Calculated properties

- rock-salt LiCl (space group Fm-3m), (001) surface, 10.3 Å film: GGA-PBE conduction band minimum below the vacuum level 1.3 eV
- 2H-Si0.5Ge0.5, (10-10) slab, H-capped slab of thickness 10.3 Å: r²SCAN conduction band minimum below the vacuum level 3.5 eV
- HfZrO4 (space group I41/a), (110) surface, 5.4 Å film: WC conduction band minimum below the vacuum level 2.3 eV
- ZrSSe (space group C2/m), sheet, 2 layers: r²SCAN+D3(BJ) conduction band minimum below the vacuum level 5.3 eV
- ZnO (space group P42/mnm), (100) surface, 8.3 Å film: HSE06@PBE conduction band minimum below the vacuum level 4.3 eV [measured: ZnO (wurtzite, P63mc): electron affinity = 4.35 eV]
- Te8Se (space group C2), (100) surface, 14.8 Å film: r²SCAN conduction band minimum below the vacuum level 4.2 eV
- ordered PbS0.5Se0.5 (space group R-3m), (11-20) slab, 8.6 Å thin film: r²SCAN+rVV10 conduction band minimum below the vacuum level 3.4 eV
- PbSnO2 (space group Imma), sheet, 1 layer: SCAN conduction band minimum below the vacuum level 2.0 eV
- α-quartz SiO2 (space group P3121), (0001) surface, 5.5 Å film: GGA-PBEsol conduction band minimum below the vacuum level 4.7 eV [measured: SiO2 (phase not stated): electron affinity = 0.9 eV]
- AlN (space group F-43m), (110) surface, 4.6 Å film: PBE+D3(BJ) conduction band minimum below the vacuum level 3.5 eV [measured: AlN (P63mc): electron affinity = 1.9 eV]
- In6Se5S, isolated sheet: PBE0@PBE (remark: doubtful) conduction band minimum below the vacuum level 3.7 eV
- In3PAs2 (space group P3m1), (11-20) surface, 8.5 Å film: r²SCAN conduction band minimum below the vacuum level 3.9 eV
- ordered In0.2Ga0.8As0.6Sb0.4 (space group Cm), (010) slab, 4.2 Å thin film: GGA-PBEsol conduction band minimum below the vacuum level 3.8 eV
- AlBN2 (space group P3m1), (11-20) slab, 5.7 Å thin film: PBE0@PBE conduction band minimum below the vacuum level 2.1 eV
- Ga2NP (space group Pmn2_1), (100) slab, 5.2 Å thin film: GGA-PBE conduction band minimum below the vacuum level 3.9 eV
- Cd3SSeTe (space group Imm2), (010) surface, 4.4 Å film: GGA-PBEsol conduction band minimum below the vacuum level 3.9 eV
- BiSbSeTe2 (space group R3m), isolated sheet, 1 monolayer: HSE06@PBE (remark: doubtful) conduction band minimum below the vacuum level 4.1 eV
- Ga5AlP6 (space group Cm), (010) slab, 17.3 Å thin film: HSE06@PBE conduction band minimum below the vacuum level 4.1 eV
- WSSe (space group R3m), isolated sheet, 1 monolayer: HSE (remark: doubtful) conduction band minimum below the vacuum level 3.8 eV
- α-zirconium nitride bromide, isolated sheet, 2-layer: PBE+D2 conduction band minimum below the vacuum level 4.6 eV
- PbHfS3 (space group Pnma), (010) slab, 7.6 Å thin film: HSE conduction band minimum below the vacuum level 4.1 eV
- α-cadmium(II) sulfate, (100) slab, 16.4 Å thin film: GGA-PBE conduction band minimum below the vacuum level 4.8 eV
- Li3AlGa2S3Se3 (space group Cm), (010) surface, 11.0 Å film: LDA conduction band minimum below the vacuum level 3.9 eV
- ordered Ga0.8Al0.2As (space group Cm), (010) slab, 4.1 Å thin film: PBE0@PBE conduction band minimum below the vacuum level 3.1 eV
- α-germanium monoselenide, isolated sheet, 1 monolayer: revPBE conduction band minimum below the vacuum level 3.2 eV [measured: GeSe (Pnma): electron affinity = 4.27 eV (ionisation energy less the band gap)]
- SrCdF4 (space group R-3m), (11-20) slab, 4.0 Å thin film: GGA-PBEsol conduction band minimum below the vacuum level 2.7 eV
- ordered Mg0.5Zn0.5O (space group I4_1/amd), (001) slab, 6.4 Å thin film: PBE0@PBE conduction band minimum below the vacuum level 2.5 eV
- InGaN2 (space group P3m1), (11-20) surface, 10.1 Å film: HSE06@PBE conduction band minimum below the vacuum level 4.4 eV
- GeSc2SeTe3 (space group Imm2), (100) slab, 11.4 Å thin film: GGA-PBEsol conduction band minimum below the vacuum level 4.3 eV
- InAl2AsSb2 (space group Cm), (010) slab, 8.7 Å thin film: revTPSS conduction band minimum below the vacuum level 4.0 eV
- galena (PbS) (space group Fm-3m), (001) surface, 15.0 Å film: GGA-PBEsol conduction band minimum below the vacuum level 3.7 eV [measured: PbS (Fm-3m): electron affinity = 4.6 eV (300 K)]
- tetragonal rutile stannic oxide, (001) slab, 4.9 Å thin film: revPBE+D3(BJ) conduction band minimum below the vacuum level 5.9 eV [measured: SnO2 (P42/mnm): electron affinity = 4.8 eV]